Computed values

At the r²SCAN+D4 level, a RaSb2O6(11-20) slab in P-31m (thickness t = 8.0 Å) shows a computed energy gap of 2.7 eV.
At the vdW-DF-cx level, the (100) surface of Ir4Ni in I4/m (6.0 Å film) shows a computed energy gap of 0.0 eV.
According to r²SCAN, a (001) surface slab of AgYS2 (≈12-Å-thick layer with the outermost S substituted by Te, indices in the ordered crystal's lattice basis) has a computed energy gap of 1.9 eV.
According to PBEsol, a MoZrN2(10-10) slab in P31m (thickness t = 10.6 Å) has a computed energy gap of 0.0 eV.
According to LDA, GaZnTiHf in I-4m2 has a computed energy gap of 0.0 eV.
At the r²SCAN level, a PdF3(10-10) slab in P321 (thickness t = 10.9 Å) shows a computed energy gap of 0.0 eV.
At the HSE06 level, Cr4La2Si3GeC2 in I4mm shows a computed energy gap of 0.0 eV.
According to r²SCAN, Cr4Ru8Be3Sn in Pm-3m has a computed energy gap of 0.0 eV.
At the HSE12s level, a (110) surface slab of Al5Cu2Ni2Ru (≈8-Å-thick layer with the outermost Al substituted by Pt, indices in the ordered crystal's lattice basis) shows a computed energy gap of 0.0 eV.
At the HSE06 level, a (11-20) surface slab of NiCoIn2Sb2 (t_film ≈ 9 Å, surface ∥ parent {110}_cubic, outermost Co → Au) shows a computed energy gap of 0.0 eV.
At the GW (G₀W₀@PBE) level, InScSi2O7 in C2 shows a computed energy gap of 5.8 eV.
At the HSE06 level, TiSi2C3 in Imm2 shows a computed energy gap of 1.8 eV.
At the r²SCAN+SOC level, a Na2CsF3(010) slab in Immm (thickness t = 11.4 Å) shows a computed energy gap of 5.8 eV.
According to LAK, Sn6B3O9BrCl2 in R3 has a computed energy gap of 3.1 eV.
At the PBEsol level, a PdCs2Te2(010) slab in Immm (thickness t = 8.2 Å) shows a computed energy gap of 1.0 eV.
At the HSE06 level, a CdAuRbS2(001) slab in Pcca (thickness t = 10.4 Å) shows a computed energy gap of 1.4 eV. Experiment gives bulk CdAuRbS2 (orthorhombic) a band gap of 2.81 eV.
According to BLYP, 2H-Ag has a computed energy gap of 0.0 eV. Experimentally, Ag (Fm-3m) has a band gap of 0 eV (a metal, no gap).
At the HSE06 level, Fe4NbB2 in Cmmm shows a computed energy gap of 0.0 eV.
According to HISS, a Co2Ti2Y(100) slab in I4/mmm (thickness t = 16.4 Å) has a computed energy gap of 0.0 eV.
According to HISS, a BiAgRb2Cl6(100) slab in I4/m (thickness t = 3.7 Å) has a computed energy gap of 1.3 eV.
According to HISS+SOC, a (0001) film of Ca (about 13 Å thick, with Sr for the outermost Ca) has a computed energy gap of 0.0 eV.
At the revPBE0 level, Tl4C2SeS5 in C2 shows a computed energy gap of 3.2 eV.
According to r²SCAN+rVV10, Pt2CoZr in I4/mmm has a computed energy gap of 0.0 eV.
At the HSE12 level, the (010) surface of Pd3Te2 in Ibam (5.5 Å film) shows a computed energy gap of 0.0 eV.